Calculated properties

With HSE06, we obtain for Nd3Ni13B2 [P6/mmm, No. 191] a lattice constant a of 4.994 Å and a lattice constant c of 11.025 Å. Experiment gives Nd3Ni13B2 (P6/mmm) a = 5.023 Å (298 K).

Calculations on Tl4CdI6 [P4/mnc] with r²SCANh yield a lattice constant a of 9.298 Å and a lattice constant c of 9.836 Å. Experimentally, it has a = 9.232, c = 9.601 Å (293 K, diffraction).

Calculations on green phase BaSm2CuO5 with r²SCAN yield a lattice constant a of 12.366 Å, a lattice constant b of 5.757 Å and a lattice constant c of 7.298 Å. Measurements on it find a = 12.405, b = 5.744, c = 7.283 Å (diffraction, on the paper's own axes).

Calculations on marcasite FeTe2 [Pnnm] with optB86b-vdW yield a lattice constant a of 5.237 Å, a lattice constant b of 6.229 Å and a lattice constant c of 3.867 Å. In experiments on it, a = 5.29, b = 6.27, c = 3.86 Å (on the paper's own axes).

Calculations on lithium azide [C2/m, No. 12] with rev-vdW-DF2 yield a lattice constant a of 5.538 Å, a lattice constant b of 3.290 Å, a lattice constant c of 4.868 Å and a cell angle β of 104.87 degrees. Experiment gives it a = 5.627, b = 3.319, c = 4.979 Å (on the paper's own axes).

Calculations on NaCaB5O6(OH)6·5H2O [P-1] with vdW-DF-cx yield a lattice constant a of 6.591 Å, a lattice constant b of 8.710 Å, a lattice constant c of 12.776 Å, a cell angle α of 105.13 degrees, a cell angle β of 90.47 degrees and a cell angle γ of 108.25 degrees.

Calculations on Cu3SbSe3 [Pnma] with vdW-DF3-opt2 yield a lattice constant a of 7.918 Å, a lattice constant b of 10.440 Å and a lattice constant c of 6.947 Å. When it is measured, a = 7.987, b = 10.614, c = 6.837 Å (diffraction, on the paper's own axes).

Calculations on klockmannite copper(II) selenide [P6_3/mmc, No. 194] with PBE+D3 yield a lattice constant a of 3.971 Å and a lattice constant c of 17.213 Å. Experimentally, CuSe (P63/mmc) has a = 3.94, c = 17.25 Å (covellite type (B18)).

Calculations on K2ZnSn2Se6 [P4/ncc, No. 130] with r²SCAN+rVV10 yield a lattice constant a of 8.144 Å and a lattice constant c of 19.582 Å. Measurements on it find a = 8.151, c = 19.57 Å (293 K, diffraction).

Calculations on manganese metasilicate [P2_1/c, No. 14] with r²SCAN yield a lattice constant a of 9.546 Å, a lattice constant b of 9.273 Å, a lattice constant c of 5.328 Å and a cell angle β of 102.35 degrees.

Calculations on thorium oxysulfide [P4/nmm, No. 129] with HSE06+D3 yield a lattice constant a of 3.921 Å and a lattice constant c of 6.671 Å. Experimentally, it has a = 3.963, c = 6.747 Å (tetragonal).

Calculations on Ba5Nb4O15 [P-3m1, No. 164] with PBEsol yield a lattice constant a of 5.768 Å and a lattice constant c of 11.726 Å. Measurements on it find a = 5.79, c = 11.794 Å (powder XRD).

Calculations on orthorhombic calcium zirconate [Pnma, No. 62] with r²SCANh yield a lattice constant a of 5.759 Å, a lattice constant b of 7.999 Å and a lattice constant c of 5.571 Å. In the lab, it shows a = 4.02 Å (perovskite, on the paper's own axes).

Calculations on lithium borohydride [Pnma, No. 62] with PBEsol yield a lattice constant a of 7.130 Å and a lattice constant c of 6.531 Å.

Calculations on diopside (CaMgSi2O6) [C2/c] with LDA yield a lattice constant a of 9.653 Å, a lattice constant b of 8.758 Å, a lattice constant c of 5.202 Å and a cell angle β of 105.75 degrees. Experimentally, it has a = 9.747, b = 8.932, c = 5.249 Å (powder XRD, on the paper's own axes).

With rev-vdW-DF2, we obtain for BaV2O6·H2O [P2_12_12_1, No. 19] a lattice constant a of 7.377 Å, a lattice constant b of 8.998 Å and a lattice constant c of 9.814 Å.

Calculations on C14 TiMn2 with rVV10 yield a lattice constant a of 4.750 Å and a lattice constant c of 7.842 Å. In experiments on TiMn2 (P63/mmc), a = 4.831, c = 7.939 Å (MgZn2 type, X-ray diffraction).

Calculations on α-V2O5 [Pmmn] with r²SCAN+D4 yield a lattice constant a of 3.535 Å, a lattice constant b of 11.542 Å and a lattice constant c of 4.278 Å. When V2O5 (Pmmn) is measured, a = 11.493, b = 3.562, c = 4.369 Å (powder X-ray diffraction, on the paper's own axes).

With optB86b-vdW, we obtain for MnAl2O4 spinel [Fd-3m] a lattice constant a of 8.227 Å. Experimentally, MnAl2O4 (Fd-3m) has a = 8.269 Å (spinel).

Calculations on NaH [Fm-3m] with AM05 yield a lattice constant a of 4.842 Å. As measured, it has a = 4.89 Å (rock salt).

Calculations on tantalum nickel sulfide [Cmcm, No. 63] with r²SCAN0 yield a lattice constant a of 3.424 Å, a lattice constant b of 12.822 Å and a lattice constant c of 15.098 Å. In the lab, it shows a = 3.415, b = 12.146, c = 15.097 Å (orthorhombic, earlier experimental structure determination, on the paper's own axes).

With LAK, we obtain for ScCu2 [I4/mmm, No. 139] a lattice constant a of 3.312 Å and a lattice constant c of 8.537 Å.

With HSE06, we obtain for Cu3Au-type ScPt3 a lattice constant a of 3.968 Å. In experiments on it, a = 3.958 Å (ordered Cu3Au type).

Calculations on hexagonal iron germanide [P6/mmm, No. 191] with optB86b-vdW yield a lattice constant a of 4.929 Å and a lattice constant c of 4.020 Å. As measured, it has a = 4.993, c = 4.053 Å (B35 (CoSn-type) kagome, single crystal, 270 K, synchrotron single-crystal XRD).

With revPBE, we obtain for LaAuSb2 [P4/nmm] a lattice constant a of 4.507 Å and a lattice constant c of 10.690 Å. When it is measured, a = 4.434, c = 10.472 Å (tetragonal ZrCuSi2 type, powder XRD).

With HSE06, we obtain for AgTe [Pnma] a lattice constant a of 20.317 Å, a lattice constant b of 8.916 Å and a lattice constant c of 4.749 Å. Measurements on it find a = 20.1, b = 8.882, c = 4.614 Å (diffraction, on the paper's own axes).

Calculations on CuSiO3·H2O [R-3, No. 148] with rev-vdW-DF2 yield a lattice constant a of 14.663 Å and a lattice constant c of 7.798 Å. In the lab, CuSiO3·H2O (R-3) shows a = 14.61, c = 7.8 Å (dioptase (phenacite type)).

Calculations on orthorhombic strontium plumbate with PBEsol yield a lattice constant a of 6.018 Å, a lattice constant b of 8.335 Å and a lattice constant c of 5.858 Å. As measured, it has a = 5.955 Å (298 K, powder XRD, on the paper's own axes).

Calculations on cesium silver bismuth chloride double perovskite with optB86b-vdW yield a lattice constant a of 10.748 Å. Measurements on Cs2AgBiCl6 (Fm-3m) find a = 10.751 Å (single crystal, 293 K, single-crystal X-ray diffraction).

Calculations on kamiokite (Fe2Mo3O8) with PBE0 yield a lattice constant a of 5.743 Å and a lattice constant c of 10.137 Å. When it is measured, a = 5.78, c = 10.061 Å (hexagonal polar, 275 K, neutron powder diffraction).

Calculations on zinc oxide with vdW-DF-cx yield a lattice constant a of 3.238 Å and a lattice constant c of 5.233 Å. As measured, it has a = 3.249, c = 5.205 Å (hexagonal).

With r²SCAN+D3, we obtain for chromium(III) fluoride [R-3c, No. 167] (remark: D3 may have made this false) a lattice constant a of 4.929 Å and a lattice constant c of 13.289 Å. Experiment gives it a = 4.98, c = 13.22 Å (trigonal).